PBEsol predicts that cubic Lu-Au-Al compound LuAuAl in F-43m has a calculated band gap of 0.0 eV. PBEsol gives hexagonal Mg2SSe in P6_3mc a calculated band gap of 2.7 eV. r²SCAN predicts that HfZrTa2O8 in Pmmm has a calculated band gap of 0.0 eV. HSE06@PBE gives B20 ruthenium monosilicide a calculated band gap of 0.4 eV. Experimentally, it has a band gap of 0.31 eV (activated resistivity). HSE06@PBE gives trigonal MgZnO2 (magnesium zinc oxide) in P3m1 (P3m1 atomic arrangement with 33% mixed pairs) a calculated band gap of 3.3 eV. In experiments on Mg0.5Zn0.5O (alloy), the band gap is 4.5 eV (film, metastable solid solution). PBE gives BaSrHf2O6 in P4/mmm (-1% uniaxial strain along [110]) a calculated band gap of 3.7 eV. HSE06@PBE gives trigonal lutetium fluoride in P-3c1 a calculated band gap of 10.8 eV. HSE06 gives YOI in P4/nmm (on the lattice of LaOI) a calculated band gap of 4.2 eV. PBE predicts that 1H-CaAlSi in P-6m2 ((0001) biaxial strain, ε = +1.5%) has a calculated band gap of 0.0 eV. Experiment gives unstrained CaAlSi (P-6m2) a band gap of 0 eV (a metal, no gap). HSEsol predicts that tetragonal calcium tungstate in I4_1/a (at 6 GPa) has a calculated band gap of 5.6 eV. optB88-vdW gives monoclinic La2FeAlO6 (lanthanum iron aluminum oxide) in C2/m a calculated band gap of 0.5 eV. GW (G0W0 from PBE) predicts that SnGeSe2 in Pmn21 has a calculated band gap of 0.7 eV. AM05 predicts that TiSiO4 in F-43m (started as F-43m) has a calculated band gap of 4.1 eV. LDA gives rhombohedral TlInP2 (thallium indium phosphide) in R3m a calculated band gap of 0.0 eV. SCAN predicts that 8H-zinc sulfide (ε_biax = +1.6% in the (0001) plane, all other strains zero) has a calculated band gap of 2.5 eV. Experiment gives unstrained ZnS (8H, P63mc) a band gap of 3.83 eV. PBE gives tetragonal TiCoNiSi6 (titanium cobalt nickel silicide) in I4mm (uniaxial [100] strain of +4.5%) a calculated band gap of 0.0 eV.